Computed values

formula	space group	case	measured	theory	remark	result
TaNbP2	Imm2	-	-	DFT (PBEsol)	-	density of states within about 0.4 eV of the Fermi level 0.247 states/eV per atom
A15 SnTa₃	-	-	-	DFT-LDA	doubtful	density of states within about 0.4 eV of the Fermi level 0.919 states/eV per atom
Ru2Cu	P-3m1	-	-	DFT-LDA	-	density of states within about 0.4 eV of the Fermi level 1.025 states/eV per atom
LiAg2Ge	Fm-3m	-	-	WC	-	density of states within about 0.4 eV of the Fermi level 0.239 states/eV per atom
Nb2Mo2W2IrPt	P1	2 + 2 superlattice	-	r2SCAN meta-GGA	-	density of states within about 0.4 eV of the Fermi level 0.965 states/eV per atom
FeLi₄O₄Zn	P3̄m1	SL with (m, n) = (1, 1)	-	r2SCAN+rVV10	-	density of states within about 0.4 eV of the Fermi level 0.151 states/eV per atom; spin polarisation near the Fermi level -100 %; largest spin moment on one atom 3.624 μB
ZrNbCN	P4/mmm	1 + 1 superlattice	-	WC	-	density of states within about 0.4 eV of the Fermi level 0.374 states/eV per atom
CoNiTe₄	P3̄m1	SL with (m, n) = (1, 1)	-	DFT (PBEsol)	-	density of states within about 0.4 eV of the Fermi level 0.537 states/eV per atom
Fe2Pt4CuNi	P4/mmm	1 + 1 superlattice	-	DFT (PBE)	not the ground state	density of states within about 0.4 eV of the Fermi level 0.881 states/eV per atom; spin polarisation near the Fermi level -51.46 %; largest spin moment on one atom 3.189 μB
Ba3SrBiSb	Pmmm	2 + 2 superlattice	-	optB88-vdW	-	density of states within about 0.4 eV of the Fermi level 0.438 states/eV per atom; shear modulus (Hill average) 14.81 GPa; Young's modulus (Hill average) 37.23 GPa
ordered MgCu₂Sn₀.₅Si₀.₅	P6̄m2	SL with (m, n) = (1, 1)	-	SCAN	-	density of states within about 0.4 eV of the Fermi level 0.218 states/eV per atom
CuCoNiGe2	Pm	2 + 2 superlattice	-	DFT (PBE)	-	density of states within about 0.4 eV of the Fermi level 0.580 states/eV per atom
C15 ZrFe2	Fd-3m	-	ordered moment = 2.11 μB (for Fe, leaving out a diffuse negative magnetisation, at 4.2 K, by polarised neutron diffraction, on a single crystal)	LDA (VWN)	-	density of states within about 0.4 eV of the Fermi level 1.082 states/eV per atom; spin polarisation near the Fermi level -15.56 %; largest spin moment on one atom 1.572 μB
NbMoN2	P-3m1	-	-	DFT (PBEsol)	-	density of states within about 0.4 eV of the Fermi level 0.385 states/eV per atom
NbMoSe2S2	P-6m2	2 + 2 superlattice	-	TPSS	doubtful	density of states within about 0.4 eV of the Fermi level 0.416 states/eV per atom
ordered Hf₀.₅Zr₀.₅SeTe	Cm	SL with (m, n) = (1, 1)	-	DFT-LDA	-	density of states within about 0.4 eV of the Fermi level 0.231 states/eV per atom
O₆SnSr₂Ta	P4/mmm	-	-	SCAN	-	density of states within about 0.4 eV of the Fermi level 0.243 states/eV per atom
AgGaSeTe	P3m1	-	-	DFT (PBEsol)	-	density of states within about 0.4 eV of the Fermi level 0.368 states/eV per atom
P₂ReW	Pmm2	-	-	DFT (PBEsol)	-	density of states within about 0.4 eV of the Fermi level 0.462 states/eV per atom
Ge₂Sn	Imma	-	-	DFT (PBE)	-	density of states within about 0.4 eV of the Fermi level 0.121 states/eV per atom
AsCV₂ MAX phase	-	-	-	DFT (PBEsol)	-	density of states within about 0.4 eV of the Fermi level 0.572 states/eV per atom
AlGaOSi	P3m1	-	-	DFT (PBEsol)	-	density of states within about 0.4 eV of the Fermi level 0.362 states/eV per atom
Sn6SiGe	P-4m2	3 + 3 superlattice	-	DFT-LDA	-	density of states within about 0.4 eV of the Fermi level 0.087 states/eV per atom
Al₂AsGa₂N₂P	Pm	SL with (m, n) = (1, 1)	-	PW91	-	density of states within about 0.4 eV of the Fermi level 0.104 states/eV per atom
La₂PbSn₅	Pmmm	-	-	DFT (PBEsol)	doubtful	density of states within about 0.4 eV of the Fermi level 0.562 states/eV per atom
S₂SeSnTeTi	P3m1	SL with (m, n) = (2, 2)	-	PBE+D3(BJ)	-	density of states within about 0.4 eV of the Fermi level 0.339 states/eV per atom
MgNb3	Pm-3n	-	-	PBE+SOC	doubtful: the average over energy may be far from the value at the Fermi level itself, and can even change the other way	density of states within about 0.4 eV of the Fermi level 1.365 states/eV per atom
ordered Mo₀.₅W₀.₅SiC₂	P3m1	SL with (m, n) = (1, 1)	-	DFT-LDA	-	density of states within about 0.4 eV of the Fermi level 0.421 states/eV per atom
NiPtSi₂	Pmc2₁	-	-	rSCAN	-	density of states within about 0.4 eV of the Fermi level 0.242 states/eV per atom
C₂Mo₂NbSi₂W	P3m1	SL with (m, n) = (1, 1)	-	DFT (PBEsol)	-	density of states within about 0.4 eV of the Fermi level 0.541 states/eV per atom
GeNiPtSi	P2₁	SL with (m, n) = (2, 2)	-	DFT (PBEsol)	-	density of states within about 0.4 eV of the Fermi level 0.312 states/eV per atom
AgAlCuPt	P4/mmm	SL with (m, n) = (2, 2)	-	DFT (PBE)	doubtful: the k-mesh, or the interpolation on it, may be too coarse	density of states within about 0.4 eV of the Fermi level 0.273 states/eV per atom